Simulation summary

DFT (r2SCAN) run on KCu4Te4 in R-3m finished: magnetization M = 0.00 μB/atom
r2SCAN+rVV10 run on potassium tetraiodopalladate(II) in P4/mmm finished: atomic volume = 40.5 A^3/atom
r2SCAN+rVV10 run on chromous iodide in Immm finished: maximum on-site magnetic moment = 3.68 Bohr magnetons, saturation magnetic polarisation Js = 0.00 T, E(lowest non-FM order) − E(FM) = -6 meV per magnetic atom [measured: CrI2 (Cmc21): ordered moment = 2.95 μB (for Cr, 8 K, time-of-flight neutron powder diffraction)]
r2SCAN+rVV10 run on Mn4SrCs2As4 in I4/mmm finished: ΔHf = -0.77 eV atom⁻¹
DFT (r2SCAN) run on Li2BeSiO4 in I-42m finished: calculated density = 2.78 g/cm³, atomisation energy per atom = 5.62 eV atom⁻¹ [measured: Li2BeSiO4 (liberite, Pc): density = 2.688 g/cm³]
DFT-PBE run on TmN in Fm-3m finished: calculated density = 10.92 g/cm³, E_compound − E_competing phases = -1367 meV/atom [measured: density = 10.84 g/cm³ (cubic, theoretical (fully dense) density)]
r2SCAN+rVV10 run on BiTl2SbO4 in C2 finished: calculated density = 8.32 g/cm³, E_compound − E_competing phases = 47 meV/atom, atomisation energy per atom = 3.83 eV atom⁻¹
DFT (r2SCAN) run on CaNaC2N in Cm finished: ΔHf = -0.43 eV atom⁻¹
DFT-PBE run on Ni9As in P-1 finished: calculated energy gap = 0.00 eV
DFT-PBE run on FeAg2O4 in Fddd finished: ΔHf = -0.57 eV atom⁻¹
DFT (r2SCAN) run on CuRe3Ti4 in Im-3m finished: bulk modulus = 217 GPa
DFT-PBE run on K3BP2 in Immm finished: atomic volume = 30.4 A^3/atom [measured: K3BP2 (C2/c): volume = 29.20 Å³/atom (diffraction)]
r2SCAN+rVV10 run on RbCsH2 in R-3m finished: atomic volume = 28.6 A^3/atom
DFT (r2SCAN) run on Pb2BrClF2 in P4/nmm, no spin finished: ΔHf = -1.95 eV atom⁻¹
hybrid DFT (HSE06) run on In3AgTe5 in P1 finished: calculated minimum direct band gap = 1.29 eV, calculated density = 5.67 g/cm³, E_compound − E_competing phases = 1 meV/atom [measured: Ag0.5In1.5Te2.5 (alloy): smallest direct gap = 0.97 eV (298 K)]
DFT-PBE run on Ta2Hf2Mg2O11 in C2/m, no spin finished: calculated density = 6.90 g/cm³, atomisation energy per atom = 6.96 eV atom⁻¹